Compound; Space group; System; observed; Theory; Remark; Result
Sc4GeO8; #12; -; -; LDA; -; energy of formation -3.39 eV per atom
MnFeCo3Pt3; P4mm; -; -; r²SCAN; -; "density of states within about 0.2 eV of the Fermi level 0.679 states/eV per atom; spin polarisation near the Fermi level -56.87 %; largest spin moment on one atom 3.953 μB"
KAs4O6Br; #191; in the KAs4O6Cl lattice; -; GGA-PBE; -; "mean distance to the nearest neighbour 2.098 Å; mean distance from the Br site to its 24 nearest neighbours 3.774 Å"
SrCd2As2; P-3m1; +3% uniaxial strain along [1-100]; -; GGA-PBEsol; without LO-TO splitting; top optical phonon 166 cm⁻¹
intermetallic AlAg; #166; -; -; PET-OMAD-S (machine-learned potential); -; elastic Debye temperature 338.5 K
silver lithium scandium chloride Ag2LiScCl6; #225; 6 GPa; -; GGA-PBE; -; mean electron mass 0.33 electron masses
CuAu-ordered AlInAs2; P-4m2; +1.6% uniaxial strain along [110], other dimensions held; -; PET-OMAD-S (machine-learned potential); without LO-TO splitting; top optical phonon 333 cm⁻¹
MgZnO2; P3m1; at 2.5 GPa; -; GGA-PBE; -; volume 12.1 Å³ per atom
tin silicide SnSi5; #11; -1% (001) biaxial strain; -; r2SCAN+rVV10; -; volume 21.8 Å³ per atom
cadmium sulfide CdS; #186; -; CdS (hexagonal (greenockite)): band gap = 2.42 eV (direct); GGA-PBEsol; -; computed band gap 0.89 eV
ordered GaSe0.5S0.5; -; 2D sheet; -; GGA-PBEsol; -; lowest optical phonon at the zone centre (negative if imaginary) 62.31 cm⁻¹
M′-TaNdO4; -; +2% (010) biaxial strain; unstrained TaNdO4 (C2/c): volume = 13.06 Å³/atom (diffraction); PET-OMat-S (machine-learned potential); -; volume 13.8 Å³ per atom